| Compound | Symmetry | Case | experiment | Method | Remark | Result |
|---|---|---|---|---|---|---|
| CsAgF2 | R-3m | - | - | PET-MAD-S 1.6 (machine-learned potential) | - | elastic constant C44 13.50 GPa; VRH Poisson's ratio 0.404; polycrystalline longitudinal sound velocity 3.113 km s⁻¹; v_t (polycrystal) 1.247 km s⁻¹; Debye temperature derived from elastic moduli 156.1 K |
| GeSi3 | Fmm2 | -1.5% uniaxial strain along [001], other dimensions held | Si0.75Ge0.25 (diamond-type random alloy, Fd-3m): highest zone-centre phonon = 502 cm⁻¹ (film, 300 K, Raman scattering) | PBEsol | without LO-TO splitting | top zone-centre optical mode 508 1/cm |
| Th2AlH4 | I4/mcm | - | - | MACE-MPA-0 (machine-learned potential) | - | bulk modulus B_0 99 GPa |
| InB5N6 | Amm2 | - | - | HSE06@PBE | - | calculated band gap 1.87 eV |
| TiV3O8 | P2/m | - | - | LDA | - | density of states within about 0.4 eV of the Fermi energy 0.556 states/eV per atom; spin polarisation in the vicinity of the Fermi level 58.03 %; largest single-site spin moment (m_max) 0.867 μB |
| FeAu7 | Fm-3m | - | - | PET-OMat-S (machine-learned potential) | not the ground state | cell volume per atom 17.4 Å³ per atom |
| KSrHfBiO6 | F-43m | +2.25% biaxial strain in the (001) plane | - | LDA | doubtful | electron effective mass m* 0.35 m0 |
| NdB6 | Pm-3m | - | ordered moment = 1.74 μB (for Nd, roughly) | r2SCAN | - | density of states at the Fermi level 0.601 states/eV per atom; spin polarisation in the vicinity of the Fermi level 87.45 %; largest single-site spin moment (m_max) 3.263 μB |